Computed values

Calculations on ZnNa₂H₂Te (Pnma) with an optimally tuned hybrid (PBE-based) yield a tuned short-range Fock exchange fraction α of 42.4 % and a spread of the Wannier function used for tuning of 3.00 Å².

Calculations on YGd₂O₃ClF₂ (P3̄m1) with r2SCAN+rVV10 yield an atomic volume of 16 Å³ per atom.

With an estimate of Ce³⁺'s light (PBEsol ΔSCF and a learned potential's force constants, scaled to measurement), we obtain for Cs3Y2I9 (P63/mmc) an estimated Ce³⁺ 5d→4f emission energy of 2.83 eV.

With r²SCAN, we obtain for the (001) surface plane of Ru₂Zr₈N₅ (P4/mmm) a surface formation energy of 1.5 J/m².

Calculations on K2CdZnP2 (Pmmn) with the study of doping limits (r2SCAN, against HSE06's band edges) yield a p-type doping limit relative to the valence band maximum of -0.65 eV and an E_CBM − E_pin for n-type doping of -0.36 eV.

Calculations on ordered Ga₀.₄Al₀.₆Sb (Imm2) with DD-r2SCANH with spin-orbit coupling yield a difference between the lowest direct and fundamental band gaps (E_dir − E_g) in DD-r2SCANH of 0.21 eV.

Calculations on Al₂HfGe₂ (P3̄m1) with r²SCAN yield a net spin moment of 0.0 μB per atom.

Calculations on Th₃FeNiN₅ (C2/m) with r2SCAN+rVV10 yield an atomic volume of 14 Å³ per atom.

With r2SCAN+rVV10, without spin-orbit coupling, over all directions, we obtain for As₂S₉ (R32) an electron band mass of 1.45 m_e.

Calculations on TiVMoN3 (P21/m) with r²SCAN yield a net spin moment of 0.0 μB per atom.

With r²SCAN, we obtain for Ca4SnSiO4 (Pmn21) a heat of formation of -2.5 eV atom⁻¹.

Calculations on CaMg3Rh7P6 (R-3m) with r²SCAN yield a heat of formation of -0.9 eV atom⁻¹.

Calculations on Ta6NiOs (Pm-3) with r²SCAN yield a net spin moment of 0.0 μB per atom.

Calculations on NiMgO₂ (C2/m) (ion: O, by: vacancy, directions: 1) with r2SCAN+U (on a learned potential's structures, which DFT didn't relax again where its forces were small, with any size correction from that potential's own relaxations) (remark: here with no correction for the supercell's size) yield a diffusion barrier of oxygen vacancies along the easiest route of 2.23 eV.

With r²SCAN, we obtain for an interstitial He atom (Heᵢ) in AlY₂N (Cmcm) a total magnetic moment of the cell with one extra He atom relative to the pristine cell of -1.21 μB.

Calculations on the (101) surface plane of Pd₇Se₄ (P2₁2₁2) with r²SCAN yield a r²SCAN adsorption energy E_ads of molecularly adsorbed CH₄ of -0.17 eV.